Calculated properties

| formula | space group | case | lab value | method | remark | magnetic moment [μB per atom] |
|---|---|---|---|---|---|---|
| Y2Fe4SnSi3 | Amm2 | - | - | r2SCAN | - | 1.01 |
| 1T-vanadium diselenide | P-3m1 | +1.5% shear deformation between [1-100] and [11-20] | - | HISS | doubtful: the cells may be in different spin or electronic states, so their differences needn't come from the stated change | 0.36 |
| TiMnIrNi | Pmmm | - | - | LDA | not the ground state | 0.82 |
| CeSH | P63/mmc | - | - | LDA+U+SOC | - | 0.28 |
| Ni3Rh | Pm-3m | - | - | LDA (VWN) | - | 0.56 |
| LiMn3S4F2 | P-3m1 | +2% uniaxial deformation along [11-20], cell otherwise fixed | - | HSE06 | - | 1.20 |
| Heusler-type trimanganese silicide | - | -3.6% uniaxial deformation along [001], cell otherwise fixed | - | MN15-L | - | 1.81 |
| copper(II) selenite | P-1 | under 8 GPa | CuSeO3 (Pnma) at ambient pressure: saturation moment per atom = 0.16 μB (powder, SQUID magnetometry in 1 T) | LDA+U | not the ground state | 0.20 |